First-principles data

PBEsol gives Ag3PS4 (P-43m, no. 215) (under biaxial strain of +0.5% in the (111) plane) a V/N of 21 Å^3/atom. Experimentally, unstrained Ag3PS4 (Pmn21) has a volume of 21.32 Å³/atom (diffraction). MS1 gives Sr2CaSbBr2Cl (P4/mmm) a computed minimum direct band gap of 1.958 eV. r2SCAN+D3(BJ) gives Hf2SnS3Se3 (P3m1) a formation energy from the elements of -1.3 eV atom⁻¹. SevenNet-l3i5 (machine-learned potential) predicts that TaCoGe (P63mc, no. 186) has a V/N of 15 Å^3/atom.